Simulation summary

DFT-PBEsol gives In4GaP3Sb2 (R3m) (ε_biax = -0.8% in the (11-20) plane) a volume of 27.6 Å³ per atom.
DFT (LDA) predicts that Pd7Ir (Fm-3m) has a volume of 14.1 Å³ per atom.
DFT-r2SCAN gives YNiP (P63/mmc) a volume of 16.8 Å³ per atom.
DFT (LDA) predicts that Ag2HgGeS2Te2 (C2) (-1.5% uniaxial strain along [010]) has a volume of 25.6 Å³ per atom.
DFT-HSE06 predicts that Al7P2Bi3Sb2 (R3m) has a volume of 27.7 Å³ per atom.
DFT (LDA) predicts that LiSe8 (P-1) has a volume of 23.5 Å³ per atom.
DFT-r2SCAN gives Cd2HgZnS4 (R3m) (ε_[1-100] = +3%, uniaxial) a volume of 24.2 Å³ per atom.
PET-MAD-S 1.6 (machine-learned potential) gives CaInN (P4/nmm) a volume of 18.4 Å³ per atom.
vdW-DF-cx predicts that Cu2ZnSiS2Te2 (C2) (ε_biax = +1.5% in the (001) plane) has a volume of 22.6 Å³ per atom.
DFT-PBEsol gives Li3Au3H4F2 (Cm) a volume of 11.1 Å³ per atom.
GFN1-xTB (tight binding) gives SnSi3 (P-3m1) (ε_[0001] = +4.5%, uniaxial) a volume of 24.6 Å³ per atom.
DFT-r2SCAN gives Fe3Cu4Ga (P4/mmm) a volume of 12.0 Å³ per atom.
PET-MAD-S 1.6 (machine-learned potential) predicts that CuBiS2 (Pnma) (external pressure of 1.5 GPa) has a volume of 21.4 Å³ per atom. Experiment gives CuBiS2 (Pnma) at ambient pressure a volume of 21.85 Å³/atom (diffraction).
DFT-PBEsol predicts that Ga2Al5P4Sb3 (R3m) (+1.5% biaxial strain in the (11-20) plane) has a volume of 24.3 Å³ per atom.
AM05 predicts that Sc2RuNi (P4/mmm) has a volume of 15.6 Å³ per atom.
DFT-HSE06 predicts that TaIrSi (F-43m) (ε_[111] = -3%, uniaxial) has a volume of 16.9 Å³ per atom. Experiment gives unstrained TaIrSi (Pnma) a volume of 14.64 Å³/atom (diffraction).